GdPd (space group Cmcm) was studied in HSE06, where its cell volume per atom equals 23.1 Å3/atom. Experimentally, GdPd (Cmcm) has a volume of 22.41 Å³/atom (diffraction). rock-salt RbI (space group Fm-3m) was studied in vdW-DF-cx, where its cell volume per atom equals 49.4 Å3/atom. As measured, it has a volume of 49.47 Å³/atom (diffraction). Within revPBE, Ba (space group Im-3m) is found to have an elastic stiffness c33 of 10.8 GPa, an elastic stiffness c44 of 9.6 GPa and an elastic stiffness c66 of 9.6 GPa. In experiments on it, the C44 is 9.5 GPa (300 K, inelastic neutron scattering). Within G0W0 and the Wannier-Mott model, for the lowest exciton, which may be dark or indirect, ZrSeS (space group P3m1) (r2SCAN+rVV10 optimized structure) (remark: estimated for the indirect exciton, with the direct one at 2.21 eV, and with the binding by the Wannier–Mott model) is found to have a calculated optical bandgap of 1.52 eV. In experiments on ZrSeS (alloy, P-3m1), the band gap is 1.32 eV (optical absorption). ZrGeTe4 (space group Cmc2_1) was studied in PBE0, where its cell volume per atom equals 31.6 Å3/atom. Experimentally, ZrGeTe4 (Cmc21) has a volume of 29.04 Å³/atom (150 K, diffraction). Within r2SCAN+D4, layered monoclinic GeS2 is found to have a calculated electronic band gap of 2.74 eV. As measured, GeS2 (amorphous, glass) has an optical gap of 3.2 eV (approximate). D-type Er2S3 was studied in PBEsol, where its a equals 9.991 Å, its cell parameter along the c axis equals 17.264 Å and its angle between the a and c axes equals 98.67 deg. Within vdW-DF2, Sr (space group Fm-3m) is found to have a G_iso of 6.97 GPa, an orientation-averaged Young's modulus of 17.6 GPa, a Poisson coefficient ν in the isotropic approximation of 0.263, an elastic stiffness c11 of 15.3 GPa, an elastic stiffness c12 of 10.9 GPa and an elastic stiffness c13 of 10.9 GPa. Measurements on Sr (Fm-3m) find a shear modulus of 6.03 GPa (α (A1), 298 K), a Young's modulus of 16 GPa (fcc), a Poisson's ratio of 0.28 (fcc, polycrystal), a C11 of 14.7 GPa (single crystal, 298 K) and a C12 of 9.9 GPa (single crystal, 298 K). CoB (space group Pnma) was studied in BLYP, where its a equals 5.311 Å, its b-axis lattice constant equals 3.080 Å and its cell parameter along the c axis equals 3.934 Å. In experiments on it, a = 5.25, b = 3.042, c = 3.956 Å (powder X-ray diffraction, on the paper's own axes). Within r2SCAN+rVV10, Cu2MgSiS4 (space group Pmn21) is found to have a cell volume per atom of 18.4 Å3/atom. In experiments on Cu2MgSiS4 (Pmn21), the volume is 18.83 Å³/atom (293 K, diffraction). Within vdW-DF-cx, CsBi3Se5 (space group Pnma) is found to have an a of 22.517 Å, a b-axis lattice constant of 4.140 Å and a cell parameter along the c axis of 12.388 Å. In the lab, CsBi3Se5 (Pnma) shows a = 22.74, b = 4.171, c = 12.472 Å (293 K, diffraction, on the paper's own axes). Within PBEsol, K3CdB5O10 (space group P2_1/c) (remark: it relaxed far from the starting structure) is found to have an enthalpy of formation of -2.28 eV atom⁻¹. Within r2SCAN+rVV10, EuB6 (space group Pm-3m) is found to have a cohesive energy of 6.30 eV atom⁻¹. Within HSE06, corrected for spin-orbit coupling, Ag7PbP3S12 (space group P2_1/c) (remark: it relaxed far from the starting structure) is found to have a calculated minimum vertical gap between the valence and conduction bands of 2.56 eV. Within CAM-B3LYP, InF3 (space group R-3c) (at the r2SCAN geometry) is found to have a calculated electronic band gap of 9.60 eV. Experiment gives it a band gap of 8.2 eV. Nb4AlC3 MAX phase was studied in OFR2, where its a equals 3.138 Å and its cell parameter along the c axis equals 24.206 Å. As measured, it has a = 3.123, c = 24.109 Å (413 MAX phase).